Calculated properties

* CdNaRbS4Sn (No. 82): r2SCAN (remark: without LO-TO splitting) top zone-centre optical mode 354 cm^-1
* S2Se2TiW (No. 187): BEEF-vdW (remark: without LO-TO splitting) top zone-centre optical mode 398 cm^-1
* F6HgLi2Mg (No. 146): PBEsol (remark: without LO-TO splitting) top zone-centre optical mode 436 cm^-1
* WZ indium(III) phosphide: MACE-MPA-0 (machine-learned potential) (remark: without LO-TO splitting) top zone-centre optical mode 319 cm^-1 [experimental value: InP (zinc blende, F-43m): highest zone-centre phonon 305 cm⁻¹ (single crystal, 300 K, Raman scattering)]
* AgAsSc2Se2 (No. 119): PET-OMat-S (machine-learned potential) (remark: without LO-TO splitting) top zone-centre optical mode 265 cm^-1
* AsCl2F (No. 8): rVV10 (remark: without LO-TO splitting) top zone-centre optical mode 499 cm^-1
* CdHg3Se2Te2 (No. 160): LDA (remark: without LO-TO splitting) top zone-centre optical mode 176 cm^-1
* KNaSSe (No. 156): PBEsol (remark: without LO-TO splitting) top zone-centre optical mode 288 cm^-1